Compound, Space group, System, Theory, Remark, Result, measured
Sr3Al2Ge2, Immm, -2.25% isotropic strain within the (100) plane, PBEsol, -, volume 27 Å³/atom, -
BNH2, P43212, at 1.5 GPa, r2SCAN+D3(BJ), without LO-TO splitting, highest zone-center phonon 3602 cm-1, "BNH2 (P43212) at ambient pressure: highest zone-centre phonon = 3442 cm⁻¹ (105 K, ATR infrared spectroscopy)"